When MnSnNi<sub>10</sub> (space group C2/m) is calculated with r2SCAN meta-GGA, the volume is 11.5 Å³/atom.

We ran DFT (PBEsol) on KMgAgTe2 (space group I-4m2) and found that its volume is 29.8 Å³/atom.

We ran DFT (PBEsol) on YCuSTe (space group R-3m) and found that its volume is 22.7 Å³/atom.

When RhPt<sub>5</sub> (space group P4/mmm) is calculated with DFT (PBEsol), the volume is 14.8 Å³/atom.

When Sr<sub>2</sub>Mg<sub>4</sub>BiSb<sub>3</sub> (space group Amm2) is calculated with r2SCAN meta-GGA, the volume is 29.9 Å³/atom.

We ran OFR2 on SrNi<sub>2</sub>As<sub>2</sub> (space group I4/mmm) and found that its volume is 17.6 Å³/atom.

We ran Vashishta (force field) on alpha-quartz SiO<sub>2</sub> (-2% biaxial strain in the (0001) plane) and found that its volume is 12.2 Å³/atom. In experiments on unstrained SiO2 (P3221), the volume is 12.57 Å³/atom (diffraction).

When TiCo<sub>4</sub>Pt (space group F-43m) is calculated with r2SCAN meta-GGA (remark: doubtful), the volume is 12.3 Å³/atom.

When B<sub>4</sub>N<sub>2</sub>AsP (space group Pm) (at 3 GPa) is calculated with r2SCAN+rVV10, the volume is 8.9 Å³/atom.

When wurtzite CdS (-0.75% uniaxial strain along [1-100]) is calculated with DFT-LDA, the volume is 24.0 Å³/atom. As measured, unstrained CdS (P63mc) has a volume of 25.12 Å³/atom (diffraction).

We ran r2SCAN meta-GGA on Y<sub>3</sub>CuAl<sub>5</sub> (space group P-62m) and found that its volume is 20.3 Å³/atom.

We ran GAM on ZrTiHf<sub>2</sub>O<sub>8</sub> (space group C222) and found that its volume is 13.7 Å³/atom.